| Compound | Space group | System | Method | Remark | Result | lab value |
|---|---|---|---|---|---|---|
| HgSn | Pm-3m | - | vdW-DF3-opt2 | - | volume 25.6 Å³/atom | - |
| KReCl$_{6}$ | R-3 | - | r2SCAN | - | net magnetic moment 0.25 μB/atom | - |
| TiRu$_{2}$Sn | Fm-3m | at the lattice parameters of ZrRu$_{2}$Sn | PBEsol | - | lowest optical phonon at the zone centre (negative if imaginary) 167.8 cm⁻¹ | - |
| D022 zirconium trialuminide | - | - | r2SCAN | - | volume 17.5 Å³/atom | - |
| tetragonal intermetallic KRb₃Sr₄Bi₄ | I4mm, #107 | (001)-plane biaxial strain: +3.6% | MN15 | - | calculated band gap 1.73 eV | - |
| SrCa$_{2}$As$_{2}$ | P-3m1 | -1.2% isotropic strain within the (0001) plane | r²SCAN+D3(BJ)-ATM | - | calculated smallest direct gap 2.218 eV | - |
| TaMnCoAl | F-43m | at 3 GPa | PET-OMat-S+D3(BJ) (machine-learned potential) | - | volume 12.5 Å³/atom | - |
| molybdenum diarsenide | C2/m | uniaxial [001] strain of +1.5% | MACE-MPA-0 (machine-learned potential) | - | volume 17.3 Å³/atom | unstrained MoAs2 (C2): volume 16.77 Å³/atom (diffraction) |
| Hf3GeO8 | P-43m | - | LDA (VWN) | - | calculated smallest direct gap 4.275 eV | - |
| Sc$_{2}$Te$_{2}$Se | Cc | - | LDA | doubtful: it includes the strain energy of another functional's geometry | energy of mixing from Sc2Se3 and Sc2Te3 in the R-3c structure 24.23 meV/atom | - |
| Mg$_{2}$AlNbO$_{6}$ | R3 | - | HSE06 | - | calculated smallest direct gap 5.514 eV | - |
| Ag$_{4}$ZrTe$_{3}$S | Cm | - | WC | - | mean electron effective mass 0.51 m_e | - |